Calculated properties

Compound & Symmetry & Case & Theory & Remark & Result & expt. \\
\hline
Mn3Fe3Ge2B & P-62m & - & r2SCAN & - & ΔH$_f$ -0.20 eV atom⁻¹ & - \\
CdGa2ZrO6 & C2/c & - & r2SCAN & - & computed VBM–CBM gap 1.95 eV & - \\
Ba4CaGe & Cm & - & r2SCAN & the magnetic order is undecided & highest magnetic moment on any atom 0.19 Bohr magnetons; saturation magnetic polarisation J$_s$ 0.02 T; magnitude of the spin polarisation of the Fermi-level density of states 48 %; energetic preference for ferromagnetism over the lowest-lying alternative ordering -3 meV per magnetic atom & - \\
Eu3Cu2Se4 & R-3m & - & r2SCAN & - & density 6.91 g/cm³; energy relative to the most stable decomposition products 63 meV atom⁻¹; atomization energy per atom 4.29 eV atom⁻¹; Fermi-level density of states 0.13 per eV per atom & - \\
BaPbO$_3$(001) & Imma & - & r2SCAN & - & surface energy 0.97 J m-2 & - \\
Cd$_3$Cr$_9$S$_{16}$ & P$\bar{4}$m2 & - & r2SCAN & - & net magnetic moment μ 1.00 μB per atom & - \\
B2 ScCu & Pm$\bar{3}$m & - & r2SCAN & - & ΔH$_f$ -0.27 eV atom⁻¹ & - \\
LuNiO$_3$ & Cmc2$_1$ & - & r2SCAN & - & computed E$_g$^dir 0.22 eV & - \\
Fe$_2$O$_3$ & C2/m & - & r2SCAN+U & - & mean atomic volume 10.9 Å^3/atom & Fe2O3 (R-3c): volume = 10.09 Å³/atom (diffraction) \\
Ta$_3$SiBi$_2$ & Cmce & - & r2SCAN+rVV10 & - & net magnetic moment μ 0.00 μB per atom & - \\
BaNiAlSi$_2$ & R$\bar{3}$m & - & r2SCAN & - & ΔH$_f$ -0.53 eV atom⁻¹ & - \\
V$_6$SbP & F4$_1$32 & double counting: fixed, bands: pbesol, kelvin: 600 & PBEsol+DMFT at 600 K with a fixed double counting, paramagnetic & - & paramagnetic DMFT band gap 0.0 eV; m*/m$_{DFT}$ from DMFT 1.20; coefficient of the T-linear electronic heat capacity per formula unit in DMFT 7.7 mJ/(mol K²); largest long-time local moment (z component, paramagnetic DMFT) 0.10 Bohr magnetons; highest DMFT-calculated instantaneous local moment along the quantization axis 1.86 Bohr magnetons & - \\
MgMn$_2$Rh$_2$P$_4$ & P2$_1$/m & - & r2SCAN & - & density 5.80 g/cm³; energy relative to the most stable decomposition products 137 meV atom⁻¹; atomization energy per atom 4.22 eV atom⁻¹; Fermi-level density of states 0.37 per eV per atom & - \\
CoRu$_2$S$_6$ & Pnnm & - & r2SCAN+rVV10 & - & density 5.59 g/cm³; energy relative to the most stable decomposition products 49 meV atom⁻¹; atomization energy per atom 4.71 eV atom⁻¹; Fermi-level density of states 0.28 per eV per atom & - \\
LiLaCdTeO$_6$(0001) & R3 & - & r2SCAN+rVV10 & - & surface energy 0.90 J m-2 & - \\
Sb$_2$TeS$_2$ & R3m & - & diffusion Monte Carlo on cohesion (with LDA's fixed nodes, against r2SCAN+rVV10) & - & DMC correction to the cohesive energy -0.13 eV atom⁻¹ & - \\